Computed values

## BaSrI4 (#29)
HSEsol results
heat of formation: -1.95 eV per atom

## Ba2HOCl (Cmme)
r2SCAN+rVV10 results
cell volume per atom: 24.3 Å^3/atom

## potassium hexachlorohafnate (K2HfCl6) (#87)
HSE06 results
calculated direct gap E_g^dir: 5.54 eV

## Ba2RhNbO6 (P-6m2)
r2SCAN results
mass per unit volume: 6.57 g/cm3
cohesive energy per atom: 5.94 eV per atom

## CsSr2Sb (#225)
r2SCAN+rVV10 results
remark: the magnetic order is undecided
maximum atomic magnetic moment μ_max: 0.30 μB
net magnetization: 0.13 T
spin polarization ratio at the Fermi energy (absolute value): 60 %
lowest energy among non-FM spin configurations, referenced to FM: 2 meV per magnetic atom

## CaFeSi (#129)
r2SCAN+rVV10 results
maximum atomic magnetic moment μ_max: 2.53 μB
net magnetization: 0.00 T
spin polarization ratio at the Fermi energy (absolute value): 0.0 %

## HfFeCo (#74)
r2SCAN results
net magnetic moment μ: 0.97 μ_B/atom

## Cs3NiS3 (P63/m)
r2SCAN results
cell volume per atom: 40.8 Å^3/atom

## vanadium(III) oxyfluoride (VOF) (#14)
PBE results
cell volume per atom: 11.2 Å^3/atom

## ZrPtSi (#62)
r2SCAN results
net magnetic moment μ: 0.00 μ_B/atom

## Lu4(CN2)3Cl6 (#5)
PBE results
heat of formation: -1.40 eV per atom

## Li2YInO4 (#119)
r2SCAN results
net magnetic moment μ: 0.00 μ_B/atom

## BaGa2SnSe6 (#1)
PBEsol results
cell volume per atom: 27.2 Å^3/atom

## LiTiF3 (#70)
r2SCAN+U results
maximum atomic magnetic moment μ_max: 1.37 μB
net magnetization: 0.00 T
lowest energy among non-FM spin configurations, referenced to FM: -56 meV per magnetic atom

## LiCo2CrO4 (#12)
r2SCAN+U results
mass per unit volume: 5.46 g/cm3

## HfO(OH)Cl (#12)
HSE06 results
heat of formation: -2.42 eV per atom

## BeV2O4 (I41/a)
r2SCAN+U results
mass per unit volume: 4.58 g/cm3
energy above the lowest-energy combination of other phases: 59 meV/atom

## Li4MgN2 (#166)
r2SCAN results
heat of formation: -0.57 eV per atom

## LuCoSi3 (#65)
r2SCAN results
mass per unit volume: 6.77 g/cm3
cohesive energy per atom: 5.21 eV per atom
DOS at the Fermi level: 0.437 per eV per atom

## Na3Mn2O5 (#1)
r2SCAN+U results
remark: the magnetic order is undecided
maximum atomic magnetic moment μ_max: 3.40 μB
net magnetization: 0.78 T
lowest energy among non-FM spin configurations, referenced to FM: 0.0 meV per magnetic atom

## barium pentafluoroaluminate (BaAlF5) (#19)
r2SCAN results
mass per unit volume: 4.59 g/cm3
energy above the lowest-energy combination of other phases: -6 meV/atom
cohesive energy per atom: 5.50 eV per atom
observed: density 4.53 g/cm³ (α, orthorhombic, powder)

## Tl2Ca2O5 (Cmcm), no spin
r2SCAN results
mass per unit volume: 7.50 g/cm3
cohesive energy per atom: 4.37 eV per atom

## cesium tetrafluoroaluminate (CsAlF4) (#88)
r2SCAN results
net magnetic moment μ: 0.00 μ_B/atom

## Mo3Ru3H5 (#156)
r2SCAN results
net magnetic moment μ: 0.00 μ_B/atom

## LiGaSi2O6 (#72)
r2SCAN results
cell volume per atom: 13.2 Å^3/atom
observed: LiGaSi2O6 (P21/c): volume 10.03 Å³/atom (125 K, diffraction)

## La2Pd9Zn2Al6 (#166)
PBE results
mass per unit volume: 7.75 g/cm3
energy above the lowest-energy combination of other phases: 62 meV/atom
cohesive energy per atom: 4.18 eV per atom
DOS at the Fermi level: 0.44 per eV per atom

## LiZrIrSn (#216)
PBE results
heat of formation: -0.77 eV per atom

## Li3BiO4 (I4/mmm)
DD-r2SCANH with spin-orbit coupling results
energy by which the lowest direct gap exceeds the band gap with the DD-r2SCANH functional: 0.25 eV

## Mg3SbAs (#12)
r2SCAN+rVV10 results
cell volume per atom: 27.9 Å^3/atom

## CsAlSiS4 (#82)
r2SCAN+rVV10 results
net magnetic moment μ: 0.00 μ_B/atom

## BeMnAl2O6 (#31)
r2SCAN+U results
remark: the magnetic order is undecided
net magnetic moment μ: 0.00 μ_B/atom

## (H3O)Cl·H2O (Pm)
optB86b-vdW results
cell volume per atom: 10.6 Å^3/atom
observed: H5ClO2 (P21/c): volume 9.90 Å³/atom (diffraction)